Computed values

Within a learned potential, which relaxed it where DFT didn't, Hf1 N2 Sn1 in P-3m1 is found to have a MLIP-relaxed volume of 15.23 Å³/atom, a formation energy after relaxation with a machine-learned potential only of -0.827 eV per atom and an energy above hull after MLIP-only relaxation of 223 meV per atom.

o-LiMnO2 was studied in DFT-r2SCAN, where its largest local moment equals 3.16 Bohr magnetons, its magnetic polarization J equals 0.00 T and its lowest energy among non-FM spin configurations, referenced to FM equals -132.7 meV per magnetic atom. As measured, it has an ordered moment of 3.69 μB (for Mn, at 11 K, by neutron diffraction, on a powder).

Within DFT-r2SCAN, Cl12 Mn7 in R-3 is found to have a cell volume per atom of 22.7 Å³/atom.

Ca1 Fe2 O4 in C2/c (double counting: following, kelvin: 600) was studied in PBEsol+DMFT at 600 K, where its spectral weight on magnetic ions normalised to the total at the poorer edge of the DMFT energy gap, assigned 0 if there is no gap or a broad band sets it equals 47 %.

Rb2 S1 Si1 Te2 in C2/m was studied in DFT-r2SCAN, where its mass density equals 3.60 g/cc and its cohesive energy equals 3.23 eV per atom.

Within DFT-r2SCAN, Cd1 O6 Si2 Sr1 in C2/c is found to have a calculated Eg of 4.26 eV.

Within DFT-r2SCAN, O5 V2 in Fdd2 is found to have a calculated smallest direct gap of 3.05 eV. Experimentally, O5 V2 (Pmmn) has a smallest direct gap of 2.3 eV (powder, diffuse reflectance).

BaLa3Cr3TiO12 in Pmmm was studied in r²SCAN+U, where its E_f equals -3.23 eV per atom.

Within rev-vdW-DF2, Au1 Te2 Y1 in C2/m is found to have a cell volume per atom of 31.9 Å³/atom.

Zr2AlN in P63/mmc was studied in DFT-r2SCAN, where its mass density equals 5.66 g/cc, its E_hull (compound itself excluded from the hull) equals 51 meV per atom, its cohesive energy equals 6.14 eV per atom and its DOS(EF) equals 0.37 per eV per atom.

Within DFT-HSE06, Lu1 O3 Rb3 in C2/m is found to have a cell volume per atom of 23.7 Å³/atom.

B1 O4 Sb1 in I4_1/amd was studied in DFT-PBE, where its mass density equals 5.79 g/cc and its cohesive energy equals 5.15 eV per atom.